Calculated properties

At the GGA-PBE level, tetragonal KAlF4 in P4/mbm shows a mass density of 2.85 g/cm³, a formation energy with respect to competing phases of 14 meV/atom and a cohesive energy of 4.83 eV per atom.
According to r²SCAN+rVV10, TiMoTe4 in No. 51 has a ΔHf of -0.5 eV per atom.
At the HSE level, ordered Rb3Ta0.5Nb0.5Se4 in No. 216 shows a computed bandgap energy of 3.4 eV.
According to r²SCAN, Na3Cd2OsO6 in No. 12 has a mass density of 6.49 g/cm³, a formation energy with respect to competing phases of 0 meV/atom and a cohesive energy of 4.03 eV per atom.
According to r²SCAN, ordered MnGa0.8Al0.2 in No. 123 has a maximum atomic magnetic moment μ_max of 3.45 μB, a volume magnetization μ0M of 0.00 T, a magnitude of the spin polarization at the Fermi level of 0.0 % and a magnetic energy difference ΔE = E_other − EFM (lowest-energy other order) of -66 meV per magnetic atom.
According to GGA-PBE, SrSO4 (strontium sulfate) in No. 63 has a ΔHf of -2.2 eV per atom. When SrSO4 (Pnma) is measured, the formation enthalpy is -1450 kJ/mol, or -2.51 eV per atom (at 298 K).
At the HSE level, WMnSb in F-43m shows a computed direct band gap of 0.90 eV.
At the GGA-PBE level, AlCrO2(OH)2 in No. 7 shows a mass density of 3.57 g/cm³ and a cohesive energy of 5.01 eV per atom.
According to HSE, NaLu2HF6 in No. 1 has a ΔHf of -3.5 eV per atom.
At the HSE06, on r²SCAN+rVV10's cells level, Cs4Cd2TeSe3 in Cm shows a dE_g/dP (HSE06) of 149 meV per GPa and a dE_g/d(ln V) (HSE06) of -2.92 eV.
At the r²SCAN+rVV10 level, BaZrSe3 in Pm-3m shows an atomic volume of 29 Å^3/atom.
According to r²SCAN, Sr2Fe3NiAs4 in P-1 has a magnetization M of 0.0 μB per atom.
At the r²SCAN+U level, Be2MnF6 in No. 121 shows an atomic volume of 21 Å^3/atom.
According to r²SCAN, orthorhombic magnesium silicon nitride has an atomic volume of 11 Å^3/atom.
At the r²SCAN+U+rVV10 level, SrCrO2 in No. 63 shows a mass density of 4.90 g/cm³ and a formation energy with respect to competing phases of 176 meV/atom.
According to r²SCAN+D4, C2NSCl2F in No. 19 has a mass density of 1.91 g/cm³ and a formation energy with respect to competing phases of 315 meV/atom.
At the GGA-PBE level, Hf4TaAu5 in No. 85 shows a ΔHf of -0.5 eV per atom.
According to HSE, LiTl2Br3 in Cmcm has a computed direct band gap of 3.52 eV.
According to r²SCAN, Bi2NiTiO6 in No. 7 has a magnetization M of 0.0 μB per atom.
At the r²SCAN+rVV10 level, WO3 (tungsten trioxide) in No. 5 shows a ΔHf of -2.3 eV per atom. Experimentally, WO3 (P21/c) has a formation enthalpy of -201.45 kcal/mol, or -2.1839 eV/atom (298 K, yellow form).
At the GGA-PBE level, Na2CrCl4 in No. 14 shows an atomic volume of 23 Å^3/atom. In experiments on it, the volume is 22.69 Å³/atom (diffraction).
At the HSE level, NaHoF4 in P3 (remark: 4f moments left out) shows a magnetization M of 0.0 μB per atom.
At the HSE level, KNa2BP2 in No. 139 shows a computed direct band gap of 2.50 eV.
At the r²SCAN level, Ba3Nd2O6 in R-3 shows an atomic volume of 22 Å^3/atom.
At the PBEsol+U+V level, K2NiF5 in No. 123 (element: Ni) shows a mean U_LR of 7.45 eV, a mean extended Hubbard parameter V for metal–ligand pairs (linear response) of 1.18 eV and a d-projected weight at the valence-band maximum (VBM) within PBEsol+U+V of 12 %.
At the r²SCAN level, LiBe2BO4 in No. 121 shows a computed direct band gap of 7.73 eV.
At the GGA-PBE level, Cr4CN3 in No. 187 shows an atomic volume of 8 Å^3/atom.
According to DD-r²SCANH with spin-orbit coupling, ordered Cs0.5Li0.5AsO3 in No. 1 has a DD-r2SCANH minimum direct gap minus fundamental gap of 0.21 eV.
According to r²SCAN+U, NaMnCl3 (sodium manganese trichloride) in No. 188 has an atomic volume of 25 Å^3/atom. Experiment gives NaMnCl3 (R-3) a volume of 23.36 Å³/atom (diffraction).
According to r²SCAN, ThPtSi in No. 109 has a mass density of 11.80 g/cm³, a cohesive energy of 6.69 eV per atom and a density of states at the Fermi energy of 0.71 per eV per atom.
According to r²SCAN+rVV10, CsBi2F7 in No. 164 has a magnetization M of 0.0 μB per atom.
According to GGA-PBE, BaVO3 in No. 194 has a magnetization M of 0.0 μB per atom.